Task: estimate the DFT (r2SCAN) result for ScK2IO6 (Fm-3m).
Answer: E_form -1.8 eV per atom

Task: estimate the PBEsol+DMFT at 600 K with a fixed double counting result for Ti6MnSb (Pm-3) (double counting: fixed, bands: pbesol, kelvin: 600).
Answer: magnetic-ion contribution to the states at the poorer edge of the DMFT gap (0 if there is no gap or a wide band sets it) 0.00 %

Task: estimate the DFT (r2SCAN) result for CrZrMg2C2N2 (P6_3/mmc).
Answer: net magnetic moment μ 0.0 μ_B/atom

Task: estimate the DFT (r2SCAN) result for the magnesium cobalt copper antimonide Mg8Co3Cu5Sb8 (R3m) (remark: the magnetic order is undecided).
Answer: maximum local magnetic moment 1.11 μ_B, magnetization 0.08 T, abs(P(EF)) 31 % and energy gain of the FM state over the most stable alternative spin configuration 3 meV per magnetic atom

Q: What does r2SCAN+rVV10 give for a (331) slab of Heusler MnRh2Si?
A: The workfunction is 4.5 eV.

Task: estimate the DFT (r2SCAN) result for YPO4 (yttrium phosphate) (Cmcm).
Answer: K0 75 GPa
Experiment gives YPO4 (zircon, I41/amd) a bulk modulus of 149 GPa (300 K, synchrotron powder XRD).

Task: estimate the r2SCAN+rVV10 result for P4O9 (tetraphosphorus nonaoxide) (P2_1/m).
Answer: shear elastic modulus 24 GPa and tensile modulus 61 GPa

Task: estimate the DFT (r2SCAN) result for the titanium gallium silicide TiGa3Si2 (Cmmm).
Answer: E_form -0.2 eV per atom

Task: estimate the DFT (r2SCAN) result for Co2B (dicobalt boride) (Pnma).
Answer: E_form -0.1 eV per atom

Q: What does r2SCAN+rVV10 give for the nickel iridium sulfide Ni2Ir2S5 (P-1)?
A: The net magnetic moment μ is 0.0 μ_B/atom.

Task: estimate the PBEsol+DMFT at 600 K with a fixed double counting, paramagnetic result for the vanadium cobalt gallium germanide V3Co3GaGe2 (P-62m) (double counting: fixed, bands: pbesol, kelvin: 600).
Answer: Eg (DMFT, paramagnetic) 0.0 eV, ratio of the DMFT effective mass to the band mass 1.90, DMFT electronic specific heat coefficient per formula unit 78.3 mJ/(mol K²), largest PM-state long-lived site magnetic moment along one axis calculated with DMFT 0.64 μ_B and largest instantaneous local magnetic moment along one axis from DMFT 2.03 μ_B

Q: What does DFT (r2SCAN) give for the calcium indium titanium oxide CaIn2TiO6 (R3)?
A: The computed band gap is 3.3 eV.

Task: estimate the DFT (r2SCAN) result for Ti5SiSb2 (Cmcm).
Answer: net magnetic moment μ 0.0 μ_B/atom

Task: estimate the DFT (r2SCAN) result for Pd2In3 (P-3m1).
Answer: shear elastic modulus 44 GPa and tensile modulus 115 GPa

Task: estimate the DFT (r2SCAN) result for intermetallic Re2Ru3Os3Ir4 (Amm2).
Answer: density ρ 19.92 g/cc, signed distance to the hull of all other phases (positive above) 10 meV/atom, cohesive energy per atom 7.37 eV per atom and density of states at the Fermi level 0.70 per eV per atom

Task: estimate the DFT (PBEsol) result for Fe4Co3Ni (Im-3m).
Answer: K0 216 GPa

Q: What does DFT (r2SCAN) give for Sn4Mn9Nb5TiGe (I-4)?
A: The shear elastic modulus is 48 GPa and the tensile modulus is 127 GPa.

Q: What does hybrid DFT (HSE06) give for sulvanite-type Cu3TaSe4 (P-43m)?
A: The computed direct gap Eg^dir is 2.99 eV and the computed band gap including spin-orbit coupling is 2.39 eV.
Experimentally, it has a band gap of 2.35 eV.

Task: estimate the r2SCAN+rVV10 result for RhSbTeO6 (P-1).
Answer: computed band gap 0.9 eV

Task: estimate the DFT (r2SCAN) result for ScW4B (P4/nmm).
Answer: atomic volume 16 Å³/atom

Q: What does DFT (r2SCAN) give for Ga2ZnSiO6 (P2/m)?
A: The net magnetic moment μ is 0.0 μ_B/atom.

Q: What does DFT (r2SCAN) give for intermetallic CuAuGa2Al2 (P4mm)?
A: The E_form is -0.3 eV per atom.

Q: What does DFT (r2SCAN) give for the scandium germanide Sc3Ge2 (P6_3mc)?
A: The computed band gap is 0.0 eV.

Task: estimate the DFT (r2SCAN) result for Cr4CH3 (R-3m).
Answer: density ρ 5.88 g/cc, signed distance to the hull of all other phases (positive above) 139 meV/atom, cohesive energy per atom 3.55 eV per atom and density of states at the Fermi level 0.38 per eV per atom